PBEsol predicts that ordered GaAs₀.₂₅Sb₀.₇₅ (space group I4̄2m) has a V/N of 27.0 Å³ per atom. HSE12s gives intermetallic AgCu (space group Pm3̄m) (remark: doubtful) a ⟨vF⟩ of 14.72 10⁵ m/s. BEEF-vdW gives intermetallic WCu₃ (space group Pmm2) an E_form of 0.36 eV per atom. PET-MAD-S 1.6 (machine-learned potential) gives the barium aluminum sulfide BaAl₂S₄ (space group I422) a lowest Γ-point phonon frequency excluding acoustic modes (imaginary reported as negative) of 58.41 cm-1, an isotropic average of the lattice thermal conductivity tensor at 300 K of 3.774 W m⁻¹ K⁻¹, a κL (⊥ c, 300 K) of 1.805 W m⁻¹ K⁻¹, a lattice thermal conductivity in the c direction at 300 K of 7.713 W m⁻¹ K⁻¹ and a directionally averaged lattice thermal conductivity at 300 K without isotope scattering of 3.800 W m⁻¹ K⁻¹. HSE06 gives RbMgH₂Cl (space group P4/mmm) a V/N of 18.7 Å³ per atom. HSE06+BSE predicts that ordered Mg₀.₇₅Zn₀.₂₅O (space group Imm2) (at a pressure of 12 GPa) has a real part of the complex refractive index at 589 nm with excitonic effects of 1.801. HSE06 predicts that Li5HF4 (space group R-3m) (+3% biaxial strain in the (0001) plane, other dimensions held) has a theoretical direct band gap of 6.908 eV. PBEsol gives In₂Ga₂AsSbP₂ (space group Pm) a lowest Γ-point phonon frequency excluding acoustic modes (imaginary reported as negative) of 42.56 cm-1. HSE06 gives Al₇N₂P₄As (space group R3m) an E_form of -0.62 eV per atom. AM05 gives Ta2Nb2AsP3 (space group Pmm2) an electronic density of states near the Fermi level (within about 0.2 eV) of 0.119 states/eV per atom. PBEsol gives MgV2O6 (space group C2/m) (-1.2% uniaxial strain along [100]) (remark: doubtful: a label or description may not fit the structure that was computed) a lowest Γ-point phonon frequency excluding acoustic modes (imaginary reported as negative) of 100.2 cm-1 and a ⟨ε∞⟩ of 4.139. optB88-vdW predicts that NbVCN (space group P-6m2) has a V/N of 10.4 Å³ per atom. mBEEF predicts that the potassium lithium fluoride KLi₂F₃ (space group Immm) (remark: doubtful) has a directionally averaged hole effective mass (harmonic mean) of 2.573 m₀. r2SCAN predicts that CuInSiTe4 (space group I-4) has a V/N of 31.7 Å³ per atom. PBE0 predicts that TaVO5 (space group P-1) has a frequency of the highest optical mode at Γ in the computed cell of 1006 cm-1 and a mixing enthalpy with respect to C2/c Ta₂O₅ and C2/c V₂O₅ of 23.07 meV per atom. r2SCAN predicts that Ta4WRu (space group P4/mmm) has an a of 3.203 angstrom, a c lattice constant of 9.833 angstrom, a D_calc of 16.61 g/cm3 and a mean NN distance of 2.767 angstrom. Experimentally, NiSi (Pnma) has a highest zone-centre phonon of 398 cm⁻¹ (film, Raman scattering at room temperature). PET-OMat-S (machine-learned potential) gives B20 NiSi (space group P213) (+1.2% uniaxial strain along [111]) (remark: without LO-TO splitting) a highest optical phonon frequency at Γ of 368 cm-1. PBEsol gives intermetallic ZrVCr₄ (space group F4̄3m) a V/N of 13.4 Å³ per atom. PBEsol predicts that Ta3NbPd8 (space group C2/m) has a V/N of 15.3 Å³ per atom. r2SCAN gives the copper yttrium telluride CuYTe₂ (space group R3m) a V/N of 33.6 Å³ per atom. AM05 gives wulfenite (PbMoO₄) a theoretical band gap of 2.62 eV. mBEEF gives the potassium silver bromide KAgBr₂ (space group P4/nmm) a conduction-band effective mass of 0.34 m₀. SevenNet-l3i5 (machine-learned potential) gives the barium tin oxide Ba₂SnO₄ (space group Pbam) an E_form of -2.21 eV per atom. r2SCAN predicts that Hg3In3As2PSe3 (space group Cm) (+3% biaxial strain in the (010) plane) has a strain energy of 15.01 meV per atom and a mean in-plane stress (negative in compression) of 2.814 GPa.